Relaxed structures from a DFT study of GaSb (F-43m) with O on 1.56% of the Sb sites (2.7×10²⁰ cm⁻³); periodic array of neutral dopants, at the undoped r2SCAN+rVV10 lattice

They can include metastable forms, forms that only their symmetry keeps from distorting, and reference structures, such as a clean host or a free molecule. Many lattices were held, and may come from another functional.

A doped cell (64 Ga, 1 O and 63 Sb atoms), relaxed in r2SCAN on the undoped crystal's lattice:
128
Lattice="0 12.2093 12.2093 12.2093 0 12.2093 12.2093 12.2093 0" pbc="T T T"
Sb 4.584 4.56 1.51
Sb 7.649 7.625 1.51
Sb 1.542 1.556 1.556
Sb 10.653 10.668 1.556
Ga 3.057 6.088 3.037
Ga 6.121 9.152 3.037
Sb 4.584 1.51 4.56
Sb 1.528 4.605 4.605
Sb 7.644 4.566 4.566
Sb 4.6 7.61 4.55
Sb 10.699 7.625 4.56
Sb 7.605 10.681 4.605
Sb 13.732 10.686 4.575
Sb 10.669 13.749 4.603
Ga 3.057 3.037 6.088
Ga 6.119 6.09 6.09
Ga 3.082 9.127 6.083
Ga 9.172 9.152 6.088
Ga 15.258 9.161 6.105
Ga 12.208 12.21 6.109
Sb 7.649 1.51 7.625
Sb 4.6 4.55 7.61
Sb 10.699 4.56 7.625
Sb 7.659 7.61 7.61
Sb 13.733 7.629 7.629
Sb 10.681 10.681 7.63
Sb 16.789 10.685 7.629
Sb 7.615 13.733 7.649
Sb 13.738 13.738 7.63
Sb 10.686 16.803 7.649
Sb 1.561 7.668 7.668
Sb 4.541 10.648 7.668
Ga 3.082 6.083 9.127
Ga 6.126 9.127 9.127
Ga 6.121 3.037 9.152
Ga 9.172 6.088 9.152
Ga 15.258 6.105 9.161
Ga 12.21 9.156 9.156
Ga 18.313 9.161 9.161
Ga 9.152 12.202 9.162
Ga 15.263 12.209 9.156
Ga 6.045 15.213 9.178
Ga 12.217 15.266 9.162
Ga 9.206 18.374 9.178
Ga 0.397 9.38 9.38
Ga 2.829 11.812 9.38
O 1.839 10.371 10.371
Sb 4.541 7.668 10.648
Sb 10.653 1.556 10.668
Sb 7.605 4.605 10.681
Sb 13.732 4.575 10.686
Sb 10.681 7.63 10.681
Sb 16.789 7.629 10.685
Sb 7.616 10.678 10.678
Sb 13.736 10.683 10.683
Sb 19.844 10.686 10.686
Sb 4.467 13.602 10.665
Sb 10.685 13.734 10.679
Sb 16.789 13.738 10.681
Sb 7.633 16.785 10.672
Sb 13.741 16.803 10.678
Sb 10.816 19.951 10.665
Ga 2.829 9.38 11.812
Ga 12.208 6.109 12.21
Ga 9.152 9.162 12.202
Ga 15.263 9.156 12.209
Ga 6.088 12.212 12.212
Ga 12.209 12.21 12.21
Ga 18.31 12.21 12.21
Ga 3.063 15.245 12.184
Ga 9.157 15.262 12.203
Ga 15.256 15.267 12.202
Ga 21.334 15.294 12.238
Ga 6.112 18.307 12.203
Ga 12.207 18.331 12.212
Ga 18.273 18.355 12.214
Ga 9.174 21.355 12.184
Ga 24.283 12.345 12.345
Sb 4.467 10.665 13.602
Sb 13.753 19.951 13.602
Sb 10.669 4.603 13.749
Sb 7.615 7.649 13.733
Sb 13.738 7.63 13.738
Sb 10.685 10.679 13.734
Sb 16.789 10.681 13.738
Sb 7.635 13.725 13.725
Sb 13.74 13.734 13.734
Sb 19.815 13.749 13.749
Sb 10.694 16.783 13.725
Sb 16.77 16.803 13.733
Ga 6.045 9.178 15.213
Ga 3.063 12.184 15.245
Ga 15.24 18.374 15.213
Ga 12.235 21.355 15.245
Ga 12.217 9.162 15.266
Ga 9.157 12.203 15.262
Ga 15.256 12.202 15.267
Ga 21.334 12.238 15.294
Ga 6.114 15.25 15.25
Ga 12.215 15.262 15.262
Ga 18.287 15.28 15.28
Ga 24.39 15.294 15.294
Ga 9.169 18.305 15.25
Ga 21.348 18.341 15.28
Sb 10.686 7.649 16.803
Sb 7.633 10.672 16.785
Sb 13.741 10.678 16.803
Sb 10.694 13.725 16.783
Sb 16.77 13.733 16.803
Sb 13.747 16.785 16.785
Sb 19.83 16.798 16.798
Sb 16.778 19.85 16.779
Ga 6.112 12.203 18.307
Ga 12.207 12.212 18.331
Ga 9.169 15.25 18.305
Ga 21.348 15.28 18.341
Ga 12.215 18.307 18.307
Ga 18.306 18.322 18.322
Ga 9.206 9.178 18.374
Ga 18.273 12.214 18.355
Ga 15.24 15.213 18.374
Ga 24.414 18.355 18.355
Sb 16.778 16.779 19.85
Sb 19.849 19.85 19.85
Sb 10.816 10.665 19.951
Sb 13.753 13.602 19.951
Ga 9.174 12.184 21.355
Ga 12.235 15.245 21.355

A doped cell (64 Ga, 1 O and 63 Sb atoms), relaxed in r2SCAN on the undoped crystal's lattice:
128
Lattice="0 12.2093 12.2093 12.2093 0 12.2093 12.2093 12.2093 0" pbc="T T T"
Sb 1.528 1.441 1.441
Sb 10.769 10.681 1.441
Sb 4.579 4.577 1.527
Sb 7.632 7.63 1.527
Ga 0.003 3.012 3.012
Ga 9.197 12.206 3.012
Ga 6.105 3.053 3.053
Ga 3.051 6.102 3.055
Ga 9.157 6.104 3.053
Ga 6.107 9.158 3.055
Sb 4.579 1.527 4.577
Sb 1.519 4.578 4.578
Sb 7.631 4.578 4.578
Sb 4.579 7.63 4.58
Sb 10.683 7.63 4.577
Sb 7.631 10.69 4.578
Sb 13.735 10.683 4.566
Sb 10.688 13.73 4.574
Ga 3.051 3.055 6.102
Ga 9.157 3.053 6.104
Ga 0.003 6.145 6.145
Ga 6.105 6.104 6.104
Ga 3.059 9.151 6.115
Ga 9.154 9.158 6.102
Ga 15.257 9.162 6.103
Ga 6.064 12.206 6.145
Ga 12.214 12.204 6.103
Ga 9.156 15.262 6.104
Sb 7.632 1.527 7.63
Sb 4.579 4.58 7.63
Sb 10.683 4.577 7.63
Sb 7.63 7.63 7.63
Sb 13.735 7.63 7.63
Sb 10.682 10.683 7.63
Sb 16.789 10.684 7.63
Sb 7.626 13.73 7.636
Sb 13.736 13.736 7.63
Sb 10.688 16.792 7.636
Sb 1.528 7.716 7.716
Sb 4.493 10.681 7.716
Ga 6.107 3.055 9.158
Ga 3.059 6.115 9.151
Ga 9.154 6.102 9.158
Ga 15.257 6.103 9.162
Ga 6.095 9.151 9.151
Ga 12.209 9.156 9.156
Ga 18.315 9.162 9.162
Ga 9.156 12.204 9.162
Ga 15.262 12.21 9.156
Ga 6.064 15.221 9.16
Ga 12.214 15.263 9.162
Ga 9.197 18.354 9.16
Ga 0.266 9.423 9.423
Ga 2.786 11.943 9.423
Sb 10.769 1.441 10.681
Sb 7.631 4.578 10.69
Sb 13.735 4.566 10.683
Sb 10.682 7.63 10.683
Sb 16.789 7.63 10.684
Sb 4.493 7.716 10.681
O 1.526 10.683 10.683
Sb 7.619 10.683 10.683
Sb 13.735 10.683 10.683
Sb 19.852 10.683 10.683
Sb 4.493 13.65 10.685
Sb 10.682 13.736 10.684
Sb 16.789 13.736 10.683
Sb 7.631 16.788 10.676
Sb 13.735 16.8 10.683
Sb 10.769 19.926 10.685
Ga 2.786 9.423 11.943
Ga 0.266 11.943 11.943
Ga 9.197 3.012 12.206
Ga 6.064 6.145 12.206
Ga 12.214 6.103 12.204
Ga 9.156 9.162 12.204
Ga 15.262 9.156 12.21
Ga 6.095 12.215 12.215
Ga 12.209 12.21 12.21
Ga 18.315 12.204 12.204
Ga 3.059 15.252 12.215
Ga 9.154 15.264 12.208
Ga 15.257 15.263 12.204
Ga 6.107 18.311 12.208
Ga 12.203 18.324 12.215
Ga 9.167 21.36 12.215
Sb 10.688 4.574 13.73
Sb 7.626 7.636 13.73
Sb 13.736 7.63 13.736
Sb 4.493 10.685 13.65
Sb 10.682 10.684 13.736
Sb 16.789 10.683 13.736
Sb 7.63 13.736 13.736
Sb 13.735 13.736 13.736
Sb 19.845 13.73 13.73
Sb 10.683 16.789 13.736
Sb 16.783 16.792 13.73
Sb 13.734 19.926 13.65
Ga 6.064 9.16 15.221
Ga 15.258 18.354 15.221
Ga 9.156 6.104 15.262
Ga 12.214 9.162 15.263
Ga 3.059 12.215 15.252
Ga 9.154 12.208 15.264
Ga 15.257 12.204 15.263
Ga 12.211 15.264 15.264
Ga 18.315 15.262 15.262
Ga 12.203 21.36 15.252
Sb 10.688 7.636 16.792
Sb 7.631 10.676 16.788
Sb 13.735 10.683 16.8
Sb 10.683 13.736 16.789
Sb 16.783 13.73 16.792
Sb 13.743 16.788 16.788
Sb 19.84 16.788 16.788
Sb 16.783 19.845 16.783
Ga 6.107 12.208 18.311
Ga 12.203 12.215 18.324
Ga 12.211 18.311 18.311
Ga 18.315 18.313 18.313
Ga 9.197 9.16 18.354
Ga 15.258 15.221 18.354
Sb 16.783 16.783 19.845
Sb 19.845 19.845 19.845
Sb 10.769 10.685 19.926
Sb 13.734 13.65 19.926
Ga 9.167 12.215 21.36
Ga 12.203 15.252 21.36
